Relaxed structures from a DFT study of Pt on Hf's site in HfSiO4 (I41/amd)

They can include metastable forms and reference structures, such as a clean host or a free molecule. Learned potentials proposed many of the starting structures, and made any amorphous part.

A periodic cell (Hf15O64PtSi16, charge -2), relaxed in r2SCAN with forces of up to 0.22 eV/Å left:
96
Lattice="6.5812 -6.5812 5.9708 6.5812 6.5812 5.9708 -6.5812 -6.5812 5.9708" pbc="T T T"
O -1.216 -1.646 2.646
O 1.237 -1.66 2.656
Si 0.009 -1.639 3.716
Hf 3.267 1.619 3.715
O 3.299 -2.874 4.11
O 3.29 -0.444 4.125
O 0.006 -2.864 4.786
O -0.008 -0.411 4.775
Hf -0.011 -4.929 5.217
Si 3.288 -1.665 5.218
O 4.476 -4.976 5.608
O -4.491 -4.948 5.624
O 2.062 -4.935 5.617
O 2.048 1.619 5.622
O 4.448 1.725 5.561
O -2.066 -4.952 5.656
O 1.999 -1.658 6.212
O 4.414 -1.665 6.334
Si -3.292 -4.956 6.714
Si 3.28 -4.949 6.703
Hf 0.041 -1.625 6.707
Pt 7.281 -0.949 6.703
Si 3.274 1.64 6.688
Hf 6.604 4.973 6.695
O 0.012 -6.136 7.112
O 6.557 -3.818 7.066
O -0.011 -3.712 7.13
O 6.125 0.608 7.112
O 6.585 2.939 7.13
O 6.574 -6.233 7.193
O 3.278 2.866 7.745
O -3.314 -6.182 7.78
O 3.294 -6.169 7.786
O -3.206 -3.781 7.84
O 3.258 -3.752 7.795
O 3.28 0.441 7.78
Hf 3.396 -1.659 8.126
Hf -3.277 -8.241 8.204
Hf 3.3 -8.241 8.184
Si 0.005 -4.932 8.201
Si 6.565 -4.942 8.185
Si 6.496 1.737 8.215
O 1.233 -8.183 8.588
O -1.204 -8.122 8.612
O -1.2 -1.631 8.626
O 1.239 -1.62 8.589
O 7.827 -1.524 8.61
O 5.22 -1.653 8.871
O 7.772 1.617 9.218
O -1.205 -4.968 9.288
O 1.219 -4.926 9.274
O 5.357 -4.933 9.294
O 7.788 -4.935 9.276
O 5.336 1.735 9.342
Si 0.021 -8.238 9.7
Hf 3.282 -4.93 9.695
Si 0.041 -1.607 9.686
Si 6.572 -1.627 9.673
Hf 3.25 1.603 9.688
Hf 9.879 1.63 9.675
O 3.378 -9.474 10.032
O 3.224 -2.902 10.134
O 9.845 -2.853 10.085
O 3.243 -0.419 10.14
O 9.884 -0.431 10.099
O 3.265 -7.037 10.154
O -0.004 -9.589 10.502
O 0.015 -2.848 10.743
O 0.125 -6.982 10.763
O 6.688 -2.851 10.763
O 0.029 -0.411 10.784
O 6.626 -0.414 10.784
Hf -0.008 -11.418 11.246
Si 3.387 -8.312 11.156
Hf -0.044 -4.896 11.187
Hf 6.57 -4.924 11.167
Si 3.294 -1.663 11.171
Si 9.879 -1.643 11.173
O 2.044 -4.911 11.621
O 4.492 -4.933 11.591
O 4.59 -8.229 12.24
O 4.528 -1.669 12.241
O 11.099 -1.659 12.243
O 2.259 -8.677 12.263
O 2.096 -1.664 12.28
O 8.674 -1.636 12.26
Si 3.28 -4.949 12.673
Hf 6.6 -1.63 12.672
O 6.567 -6.133 13.063
O 6.56 -3.701 13.104
O 3.317 -6.187 13.723
O 3.297 -3.738 13.754
Hf 3.331 -8.272 14.157
Si 6.566 -4.936 14.173
O 5.327 -5.005 15.211
O 7.811 -4.986 15.203

A periodic cell (Hf15O64PtSi16, charge -4), relaxed in r2SCAN with forces of up to 0.35 eV/Å left:
96
Lattice="6.5812 -6.5812 5.9708 6.5812 6.5812 5.9708 -6.5812 -6.5812 5.9708" pbc="T T T"
O -1.233 -1.642 2.626
O 1.208 -1.679 2.653
Si -0.027 -1.646 3.705
Hf 3.308 1.63 3.73
O 3.271 -2.873 4.116
O 3.265 -0.446 4.11
O -0.066 -2.874 4.766
O -0.013 -0.412 4.758
Hf -0.02 -4.944 5.203
Si 3.243 -1.657 5.218
O -4.504 -5.046 5.625
O -2.091 -4.897 5.616
O 2.043 -4.914 5.632
O 4.477 -4.937 5.607
O 2.061 1.633 5.63
O 4.494 1.637 5.623
O 1.944 -1.653 6.201
O 4.373 -1.639 6.332
Si -3.301 -4.939 6.716
Si 3.277 -4.922 6.69
Hf -0.058 -1.623 6.695
Si 3.283 1.641 6.698
Hf 6.558 4.956 6.682
O 6.609 0.547 7.02
O -0.037 -6.128 7.128
O 6.545 -3.827 7.066
O -0.023 -3.708 7.093
O 6.542 2.931 7.14
O 6.58 -6.24 7.2
O -3.312 -6.198 7.759
O 3.278 -6.146 7.753
O 3.273 -3.73 7.786
O 3.269 0.448 7.79
O 3.284 2.868 7.752
O -3.118 -3.85 7.919
Hf 3.395 -1.641 8.139
Hf -3.309 -8.24 8.187
Hf 3.269 -8.218 8.198
Si -0.012 -4.903 8.195
Si 6.577 -4.946 8.188
Si 6.58 1.68 8.171
O -1.254 -8.252 8.537
O 1.186 -8.183 8.575
O -1.232 -1.623 8.586
O 1.213 -1.626 8.596
O 5.265 -1.615 8.809
O 7.949 -1.77 8.994
O 1.233 -4.881 9.234
O 5.356 1.622 9.247
O 5.362 -4.933 9.288
O 7.795 -4.92 9.287
O -1.212 -4.848 9.275
O 7.786 1.646 9.265
Si -0.05 -8.211 9.676
Hf 3.291 -4.931 9.682
Si 6.553 -1.669 9.725
Si -0.011 -1.61 9.67
Hf 3.263 1.648 9.689
Hf 9.894 1.622 9.676
O 3.302 -9.411 10.004
O 3.31 -7.005 10.039
O 3.256 -2.875 10.111
O 3.244 -0.406 10.118
O 9.956 -2.902 10.168
O 9.905 -0.397 10.16
O -0.038 -9.558 10.511
O -0.196 -6.844 10.476
O -0.02 -2.84 10.748
O 6.491 -2.876 10.848
O -0.024 -0.405 10.77
O 6.558 -0.423 10.817
Hf -0.013 -4.95 11.148
Hf -0.003 -11.399 11.24
Si 3.191 -8.231 11.185
Hf 6.569 -4.929 11.181
Si 3.26 -1.643 11.158
Si 9.861 -1.646 11.175
O 4.505 -4.962 11.6
O 2.087 -4.848 11.575
O 4.511 -8.09 12.186
O 8.631 -1.655 12.245
O 4.473 -1.636 12.241
O 2.38 -9.193 12.317
O 2.051 -1.663 12.251
O 11.064 -1.634 12.278
Pt 1.255 -7.606 12.41
Si 3.288 -4.952 12.677
Hf 6.549 -1.646 12.684
O 6.584 -6.136 13.069
O 6.581 -3.722 13.111
O 3.276 -3.713 13.734
O 3.358 -6.113 13.809
Hf 3.186 -8.308 14.106
Si 6.581 -4.942 14.181
O 5.351 -4.982 15.225
O 7.822 -4.976 15.214

A periodic cell (Hf15O64PtSi16, charge -3, atomic moments summing to 1 μB), relaxed in r2SCAN with forces of up to 0.20 eV/Å left:
96
Lattice="6.5812 -6.5812 5.9708 6.5812 6.5812 5.9708 -6.5812 -6.5812 5.9708" pbc="T T T"
O 1.231 -1.65 2.685
O -1.23 -1.649 2.684
Si 0 -1.649 3.739
Hf 3.301 1.653 3.737
O 3.31 -2.865 4.15
O 3.309 -0.432 4.15
O -0.001 -2.88 4.794
O 0 -0.419 4.794
Hf 0 -4.953 5.234
Si 3.274 -1.649 5.245
O -4.499 -4.936 5.636
O 4.499 -4.938 5.635
O 4.5 1.638 5.635
O -2.075 -4.934 5.653
O 2.076 -4.933 5.652
O 2.076 1.636 5.652
O 1.999 -1.65 6.253
O 4.381 -1.647 6.404
Si -3.299 -4.932 6.725
Si 3.299 -4.932 6.724
Hf 0 -1.648 6.72
Pt 6.581 -1.649 6.723
Si 3.299 1.634 6.724
Hf 6.583 4.934 6.729
O 6.581 -3.849 7.045
O 6.582 0.551 7.045
O 0 -3.722 7.107
O 6.582 -6.231 7.197
O 0.001 -6.143 7.159
O 6.58 2.934 7.197
O -3.297 -6.155 7.797
O 3.296 -6.154 7.797
O -3.292 -3.73 7.813
O 3.295 -3.731 7.814
O 3.293 0.433 7.814
O 3.299 2.856 7.797
Hf -3.277 -8.23 8.215
Hf 3.277 -8.23 8.217
Si 6.582 -4.956 8.204
Si 0 -4.913 8.219
Hf 3.33 -1.649 8.222
Si 6.582 1.659 8.204
O -1.23 -8.229 8.566
O 1.23 -8.231 8.566
O -1.213 -1.649 8.624
O 1.213 -1.65 8.623
O 7.995 -1.652 9.006
O 5.167 -1.647 9.007
O 5.365 -4.923 9.299
O 7.798 -4.921 9.3
O -1.243 -4.832 9.251
O 1.243 -4.83 9.25
O 5.365 1.623 9.299
O 7.798 1.625 9.3
Si 0 -8.23 9.68
Hf 3.279 -4.927 9.712
Si 0 -1.649 9.71
Si 6.581 -1.65 9.741
Hf 3.277 1.629 9.712
Hf 9.885 1.629 9.708
O 3.274 -9.447 10.12
O 3.273 -7.013 10.12
O 3.183 -2.892 10.169
O 9.981 -2.892 10.169
O 3.182 -0.406 10.169
O 9.978 -0.407 10.168
O -0.002 -9.645 10.413
O 0.001 -6.815 10.411
O -0.001 -2.862 10.796
O 0 -0.436 10.796
O 6.58 -2.879 10.855
O 6.584 -0.42 10.854
Hf 0.001 -11.482 11.199
Si 3.307 -8.23 11.215
Hf 0.002 -4.979 11.199
Hf 6.58 -4.926 11.204
Si 3.265 -1.649 11.201
Si 9.898 -1.649 11.201
O 2.082 -4.942 11.607
O 4.506 -4.947 11.624
O 4.583 -8.23 12.223
O 8.669 -1.65 12.262
O 2.074 -1.65 12.313
O 4.494 -1.647 12.261
O 11.089 -1.648 12.313
O 2.199 -8.231 12.373
Si 3.283 -4.948 12.696
Hf 6.581 -1.65 12.696
O 6.583 -6.157 13.077
O 6.581 -3.736 13.13
O 3.287 -6.149 13.784
O 3.284 -3.724 13.767
Hf 3.25 -8.23 14.19
Si 6.581 -4.966 14.19
O 5.339 -5.049 15.222
O 7.824 -5.046 15.222

A periodic cell (Hf41O168PtSi42, charge -3, atomic moments summing to 1 μB), relaxed in r2SCAN:
252
Lattice="-13.1625 0 5.9708 -6.5812 -13.1625 0 3.2906 3.2906 14.927" pbc="T T T"
O -4.374 -8.225 0.432
Si -3.289 -4.935 0.749
O -6.582 -10.438 1.06
O -6.579 -12.832 1.226
O -9.86 -12.742 1.818
O -3.265 -6.131 1.85
O -3.299 -3.71 1.822
Si -6.581 -11.545 2.22
Si -6.581 -4.909 2.223
Hf -3.289 -1.644 2.24
O -1.222 -1.681 2.664
O -5.355 -1.607 2.664
O -8 -8.226 3.021
O -5.162 -8.226 3.019
O -11.953 -11.54 3.318
O -7.794 -11.509 3.321
O -7.795 -4.943 3.323
O -5.368 -4.944 3.324
Hf -9.871 -11.504 3.728
Si -6.58 -8.226 3.745
Hf -9.872 -4.951 3.732
Hf -3.293 -4.949 3.738
Si -6.578 -1.637 3.732
O -9.869 -2.866 4.141
O -3.295 -2.863 4.147
O -3.281 -0.427 4.146
O -9.99 -9.476 4.199
O -9.991 -6.978 4.201
O -3.17 -6.976 4.203
O -13.124 -9.45 4.801
O -13.123 -7.004 4.803
O -6.578 -2.858 4.805
O -6.585 -0.428 4.822
O -0.002 -0.432 4.806
O -6.578 -9.45 4.869
O -6.579 -7.003 4.869
Hf -13.161 -11.512 5.224
Hf -6.581 -11.492 5.214
Si -9.895 -8.228 5.227
Hf -6.581 -4.96 5.219
Hf -13.162 -4.942 5.225
Si -9.869 -1.652 5.222
Si -3.289 -1.645 5.223
O -17.648 -11.542 5.617
O -15.225 -11.513 5.646
O -11.096 -11.548 5.647
O -8.657 -11.515 5.638
O -8.66 -4.932 5.641
O -4.504 -4.932 5.644
O -11.096 -4.903 5.653
O -2.063 -4.903 5.659
O -15.144 -8.227 6.239
O -11.086 -8.228 6.345
O -8.668 -8.227 6.301
O -4.487 -8.227 6.306
O -11.082 -1.663 6.304
O -8.653 -1.651 6.301
O -4.505 -1.642 6.302
O -2.073 -1.646 6.303
Si -16.452 -11.518 6.717
Si -9.873 -11.52 6.713
Hf -13.156 -8.228 6.726
Hf -6.579 -8.225 6.696
Si -9.874 -4.93 6.72
Si -3.289 -4.929 6.725
Hf -13.164 -1.652 6.711
Hf -6.581 -1.651 6.712
O -13.149 -10.309 7.132
O -6.584 -10.304 7.147
O -13.152 -6.154 7.138
O -6.59 -6.15 7.145
O -13.166 -3.726 7.13
O -6.589 -3.715 7.127
O -6.586 0.42 7.137
O 0.003 0.426 7.13
O -16.429 -10.323 7.818
O -9.872 -10.306 7.798
O -9.874 -6.147 7.8
O -3.289 -6.149 7.8
O -9.863 -3.718 7.805
O -3.298 -3.711 7.802
O -9.876 0.417 7.787
O -3.286 0.427 7.789
Si -13.161 -11.523 8.211
Hf -16.492 -8.226 8.217
Hf -9.871 -8.225 8.203
Hf -3.29 -8.226 8.209
Si -13.16 -4.936 8.212
Si -6.588 -4.929 8.21
Hf -9.875 -1.645 8.21
Hf -3.291 -1.645 8.217
Si 0.001 1.639 8.211
O -14.366 -8.231 8.608
O -7.803 -8.222 8.616
O -5.367 -8.231 8.619
O -11.937 -1.682 8.637
O -7.802 -1.653 8.619
O -5.369 -1.643 8.62
O -1.212 -1.642 8.62
O -11.934 -8.23 8.651
O -18.53 -11.511 9.291
O -14.372 -11.527 9.293
O -11.943 -11.517 9.288
O -14.37 -4.92 9.299
O -11.942 -4.935 9.289
O -7.801 -4.927 9.293
O -5.368 -4.926 9.276
O -1.217 1.63 9.288
O 1.219 1.643 9.289
Hf -16.454 -11.501 9.701
Si -13.171 -8.229 9.704
Si -6.586 -8.23 9.694
Hf -9.865 -4.936 9.708
Hf -3.293 -4.936 9.724
Si -13.162 -1.652 9.703
Si -6.587 -1.644 9.699
Si 0.005 -1.641 9.7
Hf -3.288 1.645 9.699
O -9.863 -9.445 10.118
O -9.866 -7.008 10.119
O -3.291 -7.029 10.114
O -9.865 -2.862 10.123
O -3.289 -2.84 10.116
O -9.866 -0.429 10.111
O -3.292 -0.418 10.081
O -16.334 -9.476 10.173
O -6.614 -9.455 10.763
O -13.169 -9.445 10.787
O -13.17 -7.011 10.785
O -6.584 -7.014 10.774
O -13.157 -2.862 10.792
O -6.585 -2.857 10.779
O -6.607 -0.42 10.767
O 0.031 -0.418 10.767
Si -3.29 -8.254 11.189
Si -16.425 -8.226 11.201
Si -9.867 -8.227 11.195
Hf -13.167 -4.936 11.197
Hf -6.557 -4.936 11.201
Si -9.866 -1.639 11.195
Si -3.29 -1.617 11.194
Hf -6.584 1.642 11.195
Hf 0.001 1.646 11.195
O -2.069 -4.935 11.549
O -17.666 -11.528 11.607
O -15.228 -11.55 11.619
O -11.092 -4.935 11.599
O -8.66 -4.935 11.616
O -4.514 -4.934 11.551
O -4.507 1.642 11.607
O -2.077 1.638 11.606
O 2.079 1.655 11.606
O -4.54 -8.348 12.215
O -4.539 -1.524 12.219
O -2.041 -1.522 12.22
O -15.224 -8.226 12.311
O -11.09 -8.229 12.265
O -8.654 -8.221 12.276
O -11.088 -1.634 12.268
O -8.654 -1.641 12.278
Hf -13.163 -8.225 12.692
Hf -6.566 -8.224 12.682
Si -9.882 -4.935 12.688
Si -3.29 -4.935 12.675
Hf -13.161 -1.64 12.683
Hf -6.566 -1.647 12.687
Hf -0.013 -1.648 12.69
Si -9.87 1.635 12.685
Si -3.291 1.64 12.691
O -13.159 -10.299 13.104
O -6.598 -10.305 13.094
O -13.153 -6.149 13.1
O -6.574 -6.148 13.095
O -13.147 -3.715 13.102
O -6.574 -3.722 13.096
O -6.591 0.434 13.097
O 0.018 0.434 13.095
O -3.292 -6.357 13.396
O -3.29 -3.514 13.397
O -16.45 -10.309 13.757
O -9.873 -10.287 13.751
O -9.912 -6.158 13.755
O -9.912 -3.709 13.753
O -9.877 0.423 13.77
O -3.29 0.443 13.785
Hf -9.868 -8.219 14.177
Hf -3.29 -8.187 14.172
Si -13.16 -4.932 14.18
Si -6.612 -4.935 14.196
Hf -9.87 -1.651 14.182
Hf -3.289 -1.684 14.176
Si -6.582 1.645 14.18
Si 0 1.646 14.179
O -5.386 -8.25 14.569
O -14.37 -8.229 14.602
O -11.944 -8.222 14.588
O -7.807 -8.22 14.601
O -11.944 -1.645 14.587
O -7.808 -1.649 14.603
O -5.386 -1.623 14.573
O -1.195 -1.62 14.575
O -14.384 -4.932 15.239
O -7.898 -4.934 15.189
O -11.955 -4.934 15.268
O -7.8 1.643 15.257
O 1.215 1.636 15.258
O -5.367 1.651 15.258
O -1.215 1.656 15.257
O -5.503 -4.935 15.355
Si -13.153 -8.229 15.677
Si -6.58 -8.227 15.672
Hf -9.882 -4.935 15.685
Pt -3.293 -4.937 15.67
Si -6.581 -1.644 15.674
Hf -9.871 1.648 15.669
Hf -3.289 1.651 15.668
O -16.449 -9.455 16.05
O -3.29 -2.727 15.99
O -9.879 -9.435 16.08
O -9.886 -7.011 16.09
O -9.887 -2.853 16.087
O -9.878 -0.425 16.09
O -3.289 -0.333 16.154
O -13.129 -9.453 16.742
O -13.161 -2.856 16.749
O -6.574 -0.417 16.744
O -13.155 -7.013 16.753
O -6.605 -7.03 16.771
O -6.605 -2.84 16.773
Si -9.878 -8.227 17.167
Hf -13.185 -4.936 17.176
Hf -6.542 -4.936 17.17
Si -9.878 -1.64 17.17
Hf -6.574 1.646 17.168
O -11.096 -4.933 17.599
O -8.665 -4.934 17.553
O -8.653 1.646 17.579
O -4.51 1.677 17.59
O -15.204 -8.347 18.188
O -11.091 -8.226 18.25
O -11.093 -1.649 18.248
O -8.661 -1.626 18.246
Hf -13.177 -8.225 18.66
Si -9.857 -4.935 18.655
Si -9.869 1.652 18.662
O -13.175 -6.151 19.071
O -13.176 -3.721 19.07
O -6.571 2.854 19.072
O -9.875 0.419 19.725
O -9.868 2.849 19.756
Si -13.139 -4.936 20.17
O -11.936 -1.652 20.574

A periodic cell (Hf15O64PtSi16, charge -1, atomic moments summing to 1 μB), relaxed in r2SCAN with forces of up to 0.15 eV/Å left:
96
Lattice="6.5812 -6.5812 5.9708 6.5812 6.5812 5.9708 -6.5812 -6.5812 5.9708" pbc="T T T"
O -1.221 -1.649 2.67
O 1.222 -1.65 2.672
Si 0 -1.649 3.739
Hf 3.297 1.648 3.737
O 3.352 -2.864 4.171
O 3.353 -0.435 4.172
O 0 -2.871 4.806
O 0.001 -0.428 4.807
Hf 0 -4.95 5.23
Si 3.359 -1.65 5.264
O -4.504 -4.939 5.639
O -2.075 -4.935 5.644
O 2.076 -4.934 5.643
O 4.504 -4.942 5.639
O 2.076 1.637 5.643
O 4.505 1.644 5.638
O 2.104 -1.65 6.302
O 4.523 -1.65 6.436
Si -3.295 -4.936 6.725
Si 3.295 -4.936 6.724
Pt 6.596 -1.653 6.727
Hf 0.002 -1.648 6.713
Si 3.295 1.637 6.724
Hf 6.583 4.933 6.736
O 6.585 -3.715 7.016
O 6.585 0.414 7.016
O 6.581 -6.129 7.146
O 0 -3.711 7.113
O 6.581 2.831 7.147
O 0 -6.139 7.151
O -3.296 -6.155 7.806
O 3.295 -6.155 7.806
O -3.289 -3.725 7.81
O 3.29 -3.727 7.81
O 3.289 0.429 7.81
O 3.297 2.856 7.806
Hf -3.281 -8.23 8.219
Hf 3.28 -8.23 8.22
Si 0 -4.912 8.21
Si 6.583 -4.878 8.188
Si 6.583 1.578 8.187
Hf 3.308 -1.65 8.258
O -1.224 -8.23 8.56
O 1.224 -8.231 8.562
O -1.211 -1.649 8.621
O 1.207 -1.649 8.618
O 5.253 -1.647 8.881
O 7.883 -1.649 8.856
O -1.228 -4.868 9.269
O 1.227 -4.87 9.269
O 5.367 -4.88 9.278
O 7.797 -4.881 9.28
O 5.367 1.581 9.278
O 7.797 1.584 9.279
Si -0.001 -8.228 9.645
Hf 3.283 -4.931 9.712
Si -0.001 -1.649 9.71
Hf 3.282 1.632 9.712
Hf 9.88 1.635 9.708
Si 6.574 -1.649 9.776
O 3.236 -9.446 10.14
O 3.234 -7.015 10.141
O 9.936 -2.875 10.148
O 9.934 -0.423 10.148
O 3.216 -2.877 10.152
O 3.215 -0.42 10.152
O -0.002 -6.912 10.549
O -0.004 -9.542 10.556
O -0.002 -2.857 10.8
O 0 -0.44 10.799
O 6.583 -2.873 10.859
O 6.585 -0.425 10.86
Hf 0.002 -11.504 11.164
Si 3.233 -8.231 11.23
Hf 0.002 -4.957 11.164
Hf 6.581 -4.93 11.201
Si 3.262 -1.649 11.21
Si 9.897 -1.649 11.21
O 2.077 -4.939 11.61
O 4.506 -4.945 11.614
O 4.483 -8.231 12.273
O 2.063 -1.65 12.308
O 4.49 -1.648 12.268
O 8.672 -1.65 12.271
O 11.099 -1.648 12.305
O 2.07 -8.232 12.401
Si 3.287 -4.944 12.695
Hf 6.581 -1.65 12.696
O 6.583 -6.167 13.084
O 6.581 -3.74 13.121
O 3.291 -6.154 13.78
O 3.286 -3.725 13.777
Hf 3.272 -8.23 14.224
Si 6.581 -4.966 14.181
O 5.354 -5.009 15.241
O 7.808 -5.006 15.241

A periodic cell (Hf15O64PtSi16, charge -1, atomic moments summing to 1 μB), relaxed in r2SCAN with forces of up to 0.24 eV/Å left:
96
Lattice="6.5812 -6.5812 5.9708 6.5812 6.5812 5.9708 -6.5812 -6.5812 5.9708" pbc="T T T"
O -1.223 -1.633 2.665
O 1.216 -1.634 2.664
Si -0.004 -1.637 3.737
Hf 3.294 1.654 3.726
O 3.324 -2.861 4.128
O 3.327 -0.43 4.14
O -0.003 -2.856 4.811
O -0.003 -0.419 4.807
Hf -0.004 -4.939 5.222
Si 3.33 -1.652 5.218
O -4.514 -4.929 5.628
O -2.084 -4.93 5.634
O 2.076 -4.928 5.634
O 4.507 -4.927 5.628
O 2.073 1.638 5.634
O 4.501 1.648 5.628
O 4.542 -1.677 6.324
Pt 6.578 -1.712 6.348
O 2.105 -1.645 6.282
Si -3.302 -4.929 6.712
Si 3.295 -4.929 6.712
Hf -0.004 -1.644 6.713
Si 3.292 1.639 6.712
Hf 6.576 4.947 6.722
O -0.004 -6.141 7.127
O 6.578 -6.142 7.143
O -0.003 -3.714 7.12
O 6.577 -3.729 7.07
O 6.578 0.496 7.067
O 6.578 2.901 7.153
O -3.305 -6.152 7.785
O 3.298 -6.152 7.785
O -3.296 -3.724 7.8
O 3.289 -3.724 7.8
O 3.303 0.427 7.793
O 3.289 2.861 7.785
Hf -3.299 -8.225 8.192
Hf 3.293 -8.225 8.191
Si -0.004 -4.925 8.206
Si 6.578 -4.895 8.199
Hf 3.334 -1.649 8.226
Si 6.578 1.642 8.197
O -1.227 -8.2 8.551
O 1.22 -8.199 8.55
O -1.218 -1.643 8.604
O 1.211 -1.643 8.604
O 5.245 -1.646 8.826
O 7.91 -1.646 8.826
O -1.225 -4.922 9.275
O 1.218 -4.922 9.275
O 5.363 -4.912 9.286
O 7.793 -4.912 9.286
O 5.364 1.647 9.29
O 7.792 1.647 9.29
Si -0.003 -8.229 9.603
Hf 3.281 -4.93 9.696
Si -0.004 -1.651 9.685
Si 6.578 -1.641 9.696
Hf 3.285 1.639 9.694
Hf 9.871 1.636 9.695
O 3.25 -9.441 10.098
O 3.247 -7.013 10.111
O 3.214 -2.875 10.135
O 9.942 -2.875 10.134
O 3.219 -0.415 10.135
O 9.937 -0.415 10.135
O -0.004 -9.567 10.517
O -0.004 -6.967 10.644
O -0.003 -2.856 10.782
O 6.576 -2.858 10.81
O -0.003 -0.441 10.782
O 6.577 -0.42 10.805
Hf -0.004 -11.549 11.179
Si 3.244 -8.233 11.189
Hf -0.004 -4.914 11.207
Hf 6.578 -4.92 11.192
Si 3.261 -1.645 11.189
Si 9.895 -1.645 11.189
O 2.073 -4.932 11.598
O 4.501 -4.942 11.605
O 4.489 -1.646 12.249
O 8.667 -1.646 12.248
O 2.031 -8.258 12.296
O 4.469 -8.226 12.254
O 2.06 -1.642 12.289
O 11.095 -1.641 12.289
Hf 6.579 -1.638 12.635
Si 3.282 -4.943 12.683
O 6.578 -6.154 13.075
O 6.578 -3.721 13.113
O 3.271 -6.154 13.764
O 3.286 -3.721 13.756
Hf 3.24 -8.231 14.197
Si 6.578 -4.955 14.171
O 5.351 -4.996 15.232
O 7.805 -4.997 15.233

A periodic cell (Hf15O64PtSi16, charge -1, net moment 1 μB), relaxed in HSE06 with forces of up to 0.15 eV/Å left:
96
Lattice="6.5812 -6.5812 5.9708 6.5812 6.5812 5.9708 -6.5812 -6.5812 5.9708" pbc="T T T"
O -1.201 -1.649 2.653
O 1.222 -1.649 2.657
Si 0.011 -1.649 3.727
Hf 3.295 1.648 3.736
O 3.319 -2.86 4.152
O 3.32 -0.438 4.152
O 0.016 -2.865 4.796
O 0.016 -0.433 4.796
Hf 0.002 -4.936 5.243
Si 3.343 -1.649 5.237
O -4.505 -4.924 5.645
O 4.497 -4.94 5.637
O 4.497 1.642 5.637
O -2.08 -4.939 5.652
O 2.079 -4.928 5.651
O 2.08 1.63 5.651
O 2.101 -1.649 6.292
O 4.512 -1.649 6.354
Si -3.298 -4.936 6.723
Si 3.296 -4.932 6.723
Hf 0.015 -1.649 6.709
Si 3.296 1.635 6.723
Hf 6.584 4.933 6.721
O 6.58 -6.107 7.149
O 0.005 -3.716 7.12
O 6.538 -3.676 7.122
Pt 6.496 -1.649 7.105
O 6.538 0.379 7.122
O 6.58 2.81 7.149
O -0.001 -6.134 7.159
O -3.298 -6.149 7.798
O 3.298 -6.146 7.798
O -3.285 -3.732 7.804
O 3.298 -3.724 7.802
O 3.298 0.426 7.803
O 3.298 2.848 7.798
Hf -3.271 -8.23 8.215
Hf 3.287 -8.23 8.214
Si 0 -4.912 8.218
Si 6.572 -4.891 8.216
Hf 3.264 -1.649 8.228
Si 6.572 1.593 8.216
O -1.207 -8.23 8.595
O 1.223 -8.23 8.6
O -1.209 -1.649 8.625
O 1.2 -1.649 8.626
O 7.812 -1.649 8.738
O 5.247 -1.649 8.899
O -1.226 -4.866 9.269
O 1.226 -4.87 9.269
O 5.369 -4.902 9.306
O 7.789 -4.898 9.291
O 5.369 1.605 9.306
O 7.789 1.601 9.291
Si 0.007 -8.23 9.706
Hf 3.282 -4.938 9.711
Si -0.007 -1.649 9.719
Hf 3.281 1.641 9.711
Hf 9.877 1.635 9.708
Si 6.579 -1.649 9.81
O 3.299 -9.439 10.116
O 3.299 -7.021 10.116
O 3.228 -2.87 10.147
O 9.88 -2.863 10.129
O 3.228 -0.427 10.147
O 9.88 -0.435 10.129
O 0.001 -9.554 10.579
O 0 -6.906 10.579
O 0 -2.858 10.799
O 0 -0.44 10.799
O 6.614 -2.87 10.855
O 6.614 -0.428 10.855
Hf -0.003 -11.467 11.177
Si 3.291 -8.23 11.208
Hf -0.003 -4.993 11.177
Hf 6.583 -4.943 11.213
Si 3.272 -1.649 11.207
Si 9.88 -1.649 11.199
O 2.077 -4.955 11.616
O 4.501 -4.94 11.622
O 2.146 -8.23 12.327
O 4.547 -8.23 12.25
O 2.075 -1.649 12.299
O 4.501 -1.648 12.263
O 8.673 -1.649 12.279
O 11.09 -1.649 12.28
Si 3.284 -4.943 12.693
Hf 6.59 -1.649 12.739
O 6.586 -6.162 13.09
O 6.581 -3.745 13.129
O 3.296 -6.147 13.775
O 3.282 -3.73 13.769
Hf 3.3 -8.23 14.157
Si 6.581 -4.966 14.188
O 5.355 -5.013 15.24
O 7.807 -5.008 15.24
